Simulation summary

According to HSE03, rhombohedral GaBP₂ (#160) ([11̄00] axis strained uniaxially by +3%) has a computed VBM–CBM gap of 0.86 eV. According to HSE06, tetragonal Sn₅C (#119) has a computed VBM–CBM gap of 0.00 eV. At the PBEsol level, trigonal HgAu₂ZnGa (#156) shows a computed VBM–CBM gap of 0.00 eV. At the HSE06 level, ScNbO4 (Cmc21) (+2.4% biaxial strain in the (001) plane, other dimensions held) shows a computed VBM–CBM gap of 4.45 eV. Experimentally, unstrained ScNbO4 (monoclinic wolframite-type, P2/c) has a band gap of 4.8 eV (powder, UV-vis diffuse reflectance). According to GLLB-SC, tetragonal MgGa₂GeN₄ (#121) ([001] axis strained uniaxially by -0.5%) has a computed VBM–CBM gap of 3.68 eV. According to HSE06, tetragonal Cs₂RhClBr₅ (#107) (remark: doubtful) has a computed VBM–CBM gap of 0.67 eV. At the GW (G0W0@r2SCAN) level, Cs2NaYCl6 (Fm-3m) shows a computed VBM–CBM gap of 8.20 eV. At the HSE06 level, orthorhombic InNbO₄ (#30) ((001)-plane biaxial strain: -1.2%) shows a computed VBM–CBM gap of 4.97 eV. According to PBE0, rhombohedral Ca₂AuP (#160) (in the Ba₂AuP lattice) has a computed VBM–CBM gap of 2.25 eV. At the DD-r2SCANH level, rhombohedral In₃Al₂PAs₄ (#160) shows a computed VBM–CBM gap of 1.39 eV. According to HSE06, Ag2PbO2 (C2/c) has a computed VBM–CBM gap of 2.06 eV. According to PBEsol, orthorhombic In₂Te (#63) ((100)-plane biaxial strain: +1%) has a computed VBM–CBM gap of 0.00 eV. According to r2SCAN+D3(BJ), V6PtMg (Pm-3) has a computed VBM–CBM gap of 0.00 eV. According to HSE06, tetragonal HfTi₂Li₃ (#123) has a computed VBM–CBM gap of 0.00 eV. At the LDA level, rhombohedral Ca₂CdSeO₆ (#148) shows a computed VBM–CBM gap of 1.55 eV. According to B1WC, tetragonal CdSnP₂ (#122) (in the CdGeP₂ lattice) has a computed VBM–CBM gap of 1.71 eV. When unstrained CdSnP2 (I-42d) is measured, the band gap is 1.17 eV.